Cr8B3C (P422) | r²SCAN | DOS within ~0.4 eV of E_F: 0.770 states/eV per atom | ΔH_mix relative to Cr2B (I4/mcm) and Cr2C (I4/mcm): -5.024 meV/atom
RuCo4Ni2 (I4mm, no. 107) | BEEF-vdW | theoretical E_gap: 0.00 eV
BaAlSnH (P3m1, no. 156), (11-20) surface plane, 9.1 Å film | GGA-PBEsol | ionization energy: 3.88 eV
In2GaP2As (P-3m1, no. 164), neutral point defect In(P), 24-atom cell, from the pure elements | mBEEF (remark: doubtful: it includes the strain energy of another functional's geometry) | E_form: 0.05 eV
Sc5PSe4 (I4/m, no. 87), (100) surface plane, 4.3 Å film | GGA-PBEsol | surface energy γ: 0.96 J/m2
Sr3Ca5 (Cmmm), Y substituting for Sr (next to 10 Ca and 2 Sr), 8.33% Y | r²SCAN | DOS within ~0.4 eV of E_F: 1.169 states/eV per atom
Ba4GaGe7 (P-6m2, no. 187) | WC | E_f: -0.53 eV/atom
AgZn2InS4 (I-42m, no. 121), point defect Cu(Zn), 1 in 10 | HSE | theoretical max. energy gap near E_F: 1.266 eV | theoretical electronic gap between occupied and empty levels: 0.646 eV | net spin magnetic moment per cell: 1 Bohr magnetons | max. atomic spin moment m_s: 0.491 Bohr magnetons [experimental value: undoped Ag0.5In0.5ZnS2 (alloy): optical gap 1.95 eV (solid solution of ZnS and AgInS2)]
MgZn3S2Se2 (R3m), neutral Zn interstitial, 32-atom cell | LDA | theoretical max. energy gap near E_F: 0.431 eV | theoretical electronic gap between occupied and empty levels: 0.000 eV
Bi3SbO6 (Pc, no. 7) | evGW@r2SCAN | theoretical E_gap: 2.99 eV
Pd6AgBi (P4/mmm, no. 123), neutral point defect Ag(i), 32-atom cell, from the pure elements | GGA-PBEsol | E_form: 3.96 eV
TiPd7 (I4/mmm, no. 139), (100) surface plane, 3.9 Å film | r²SCAN | surface energy γ: 1.79 J/m2
MnCo2Ga3 (P4/mmm, no. 123), (110) surface plane, 3.9 Å film | GGA-PBEsol | DOS within ~0.2 eV of E_F: 1.244 states/eV per atom | degree of spin polarisation around E_F: -62.23 % | max. atomic spin moment m_s: 3.505 Bohr magnetons
CrS2 (R3m, no. 160), two-dimensional structure, 1 layer | rMGGAC (remark: doubtful) | orientationally averaged effective hole mass (harmonic average): 0.870 m₀
ScCuB (Cmcm, no. 63), (100) surface plane, 5.1 Å film | GAM | WF: 3.93 eV
Y8SiSe3S4 (R-3m, no. 166), point defect Cl(Se), 1 in 6 | GGA-PBEsol | substitution energy E_sub: 0.81 eV
cubic BaSnO3 (Pm-3m, no. 221), point defect Se(Sn), 1 in 8 | GAM | theoretical max. energy gap near E_F: 2.210 eV | theoretical electronic gap between occupied and empty levels: 2.210 eV [experimental value: undoped BaSnO3 (cubic perovskite, Pm-3m): band gap 2.95 eV (single crystal, optical transmission)]
Nb2Mo2S3Se5 (P3m1, no. 156), point defect Sb(Se) (site 2 of 5), 1 in 15 | r2SCAN+SOC | DOS within ~0.4 eV of E_F: 0.560 states/eV per atom
Ga2PbBr6 (R3), Sn substituting for Ga (site 1 of 2), 1 in 8 | LDA | net spin magnetic moment per cell: 1 Bohr magnetons | max. atomic spin moment m_s: 0.186 Bohr magnetons
LaNiCuSi2, (100) slab, about 8 Å thick (on the ordered crystal's own axes) | GGA-PBEsol | DOS within ~0.2 eV of E_F: 0.632 states/eV per atom
Cr3Rh4 (C2/m, no. 12) | r²SCAN | unit cell dimension a: 8.373 Å | b-axis length: 3.657 Å | lattice constant c: 5.921 Å | density ρ: 10.49 g/cm³ | avg. NN distance r_NN: 2.509 Å | cell angle beta (conventional cell): 97.62 °
Heusler TiNi2Sn, point defect Sb(Sn), 1 in 8 | r²SCAN | substitution energy E_sub: 0.15 eV
Sc3Te4 (Cmmm, no. 65), point defect Zr(Sc) (site 1 of 2), 1 in 12 | GGA-PBEsol | substitution energy E_sub: 0.93 eV
orthorhombic perovskite NdScO3 | HISS | theoretical E_gap: 6.67 eV [experimental value: NdScO3 (Pnma): band gap 5.52 eV (film, ellipsometry)]